DFT results

With PBEsol, we obtain for monoclinic HfMo₂TiO₈ [#10] a mean atomic volume of 11.3 Å³ per atom.
With PET-OMAD-S (machine-learned potential), we obtain for B2 MgLa (remark: without LO-TO splitting) a highest phonon wavenumber at q = 0 (without LO–TO splitting) of 192 cm-1.
With SevenNet-l3i5+D3(BJ) (machine-learned potential), we obtain for orthorhombic lead zirconate titanate 50/50 [#25] (biaxial ε_∥ = -0.8%, (001) plane) a total energy per atom referenced to zero strain of 0.924 meV/atom and a mean in-plane normal stress in the tension-positive convention of -1.309 GPa.
With WC, we obtain for Nb₂CAs MAX phase [#194] (biaxial ε_∥ = -1.2%, (0001) plane) a calculated band-gap energy of 0.00 eV. Experimentally, unstrained Nb2CAs (P63/mmc) has a band gap of 0 eV (a metal, no gap).
Calculations on HfZrS2Se2 [P-3m1] (+3% uniaxial strain along [1-100], other dimensions held) with GW (G0W0 from PBE) yield a calculated band-gap energy of 1.00 eV.
Calculations on tetragonal copper monoxide [#136] with r²SCAN yield a mean atomic volume of 11.7 Å³ per atom. In experiments on CuO (C2/c), the volume is 9.85 Å³/atom (diffraction).
With RPBE, we obtain for MgZn3GeO6 [R3m] (on the lattice of MgZn3SnO6) a calculated lowest direct bandgap of 0.453 eV.
Calculations on orthorhombic ordered PtGe₀.₂₅Si₀.₇₅ [#36] with PBEsol yield a formation energy of -0.66 eV per atom.
With LDA, we obtain for trigonal nickelous bromide [#164] (initial structure: C2/m) a net spin moment of 0.67 μ_B/atom.
Calculations on rhombohedral Tl₄C₃ [#166] with LDA yield a B_0 of 85 GPa.
Calculations on trigonal MgCdZnO₃ [#164] (biaxial ε_∥ = -2%, (11-20) plane) with PBEsol yield a lattice constant c of 15.09 angstrom, a density of 6.630 g/cm^3, a mean distance to the closest neighbouring atom of 2.121 angstrom, a shortest Zn–neighbor distance in the first coordination shell of 2.085 angstrom, a longest Zn bond length in the first coordination shell of 2.183 angstrom and a strain component in the direction normal to (11-20) of 1.930 %.
Calculations on C11b tungsten silicide with r²SCAN yield a density of 9.892 g/cm^3, a mean distance to the closest neighbouring atom of 2.591 angstrom, a lattice parameter a of 3.213 angstrom, a lattice constant c of 7.805 angstrom and a smallest separation between any tungsten atom and another atom of 2.613 angstrom. Measurements on WSi2 (I4/mmm) find a density of 9.8 g/cm³ and a = 3.212, c = 7.835 Å (MoSi2 type).
Calculations on tetragonal Ta₅Fe₄P₄ [#87] with PBE yield a net spin moment of 0.18 μ_B/atom.
With PET-OMat-S (machine-learned potential), we obtain for ScTe [Fm-3m] a Voigt–Reuss–Hill shear modulus of 22.25 GPa, a Hill-averaged Young's modulus of 59.83 GPa, a stiffness matrix element C11 of 146.2 GPa, a stiffness matrix element C12 of 23.30 GPa and a stiffness matrix element C44 of 9.43 GPa.
With rev-vdW-DF2, we obtain for trigonal GeBi₃SbSe₇ [#156] (remark: doubtful) a calculated band-gap energy of 0.25 eV.
With HSE06@PBE, we obtain for orthorhombic InBN₂ [#25] a calculated band-gap energy of 1.27 eV.